DFT results

compound  space group  system  functional  remark  result  experiment
In3Ga2AlP6  Cm  -1% uniaxial strain along [100]  DFT (PBEsol)  -  electron effective mass 0.12 electron masses  -
NaGeI3  P21/m  -  DFT-LDA  doubtful  hole mass (harmonic mean over directions) 1.391 m_e  -
orthorhombic NaInS  #28  -  DFT (PBEsol)  -  density of states within about 0.4 eV of the Fermi level 0.146 states/eV per atom  -
tetragonal silver bismuth sulfide  #141  -  PET-OMat-S (machine-learned potential)  -  volume 22.8 Å³ per atom  AgBiS2 (P-3m1): volume 22.79 Å³/atom (diffraction)
Gd2Ru7Tl2In14  Cmmm  -  PBE+U  -  lattice constant a 12.41 Å; lattice constant b 20.07 Å; lattice constant c 4.448 Å  -
trigonal TiSiC2  #156  -  RPBE  doubtful  electron effective mass 1.06 electron masses  -
rhombohedral Sc2LaBO6  #155  -  DFT (PBEsol)  -  computed smallest direct gap 3.574 eV  -
cubic Si4Ge3C  #215  -  GFN1-xTB (tight binding)  -  computed band gap 0.00 eV  -
tetragonal GaScN2  #123  uniaxial [100] strain of -1.6%  DFT (PBEsol)  -  energy relative to the unstrained cell 3.360 meV/atom; uniaxial stress, positive in tension -6.384 GPa  -
tetragonal barium titanate  #99  ε_biax = +2% in the (001) plane  DFT (PBEsol)  -  computed smallest direct gap 1.948 eV  unstrained BaTiO3 (tetragonal, P4mm): smallest direct gap 3.05 eV (single crystal, 298 K, from k^2 extrapolation, optical absorption edge)
rhombohedral Zr5C2N3  #166  -  PET-MAD-S 1.6 (machine-learned potential)  -  bulk modulus 216 GPa  -
HfGeO4  P-4m2  -  r2SCAN meta-GGA  doubtful: it includes the strain energy of another functional's geometry  formation energy -2.50 eV per atom  -
tetragonal GeSi2N4  #122  -  HSE06@PBE  -  computed smallest direct gap 4.759 eV  -
rhombohedral ZrPbCSe  #160  -  rev-vdW-DF2  -  computed band gap 0.00 eV  -
rhombohedral Cu3TeS3Cl  #160  -  PBE+D3(BJ)  -  electron effective mass 0.36 electron masses  -
cubic AlZr3  #223  fixed Nb3Al cell  DFT (PBEsol)  -  bulk modulus 198 GPa  -
monoclinic SrC2N2S2  #15  -  DFT (PBEsol)  -  computed band gap 3.69 eV  -
trigonal MnNd6Si2S14  #143  -  DFT (PBE)  -  lattice constant a 10.22 Å; lattice constant c 5.724 Å  -
Co2C  Pnnm  +3.6% biaxial strain in the (001) plane  DFT-LDA  -  density of states within about 0.2 eV of the Fermi level 1.066 states/eV per atom  -
SrPbTi2O6  P4mm  -  GW (G0W0 from PBE)  -  computed band gap 3.29 eV  Pb0.5Sr0.5TiO3 (alloy): optical gap 3.55 eV (film)
NbMo7N8  P3m1  -  DFT-LDA  -  density of states within about 0.4 eV of the Fermi level 0.446 states/eV per atom  -
SnSeTe  -  two-dimensional (2D) nanosheet  DFT (PBEsol)  doubtful  work function 5.31 eV  -
hexagonal AlTi2C  #194  fixed V2AlC cell  DFT (PBE)  -  computed band gap 0.00 eV  unstrained AlTi2C (MAX phase, P63/mmc): band gap 0 eV (a metal, no gap)
rhombohedral GeSi5N8  #166  9 GPa  GFN1-xTB (tight binding)  doubtful  hole mass (harmonic mean over directions) 3.328 m_e  -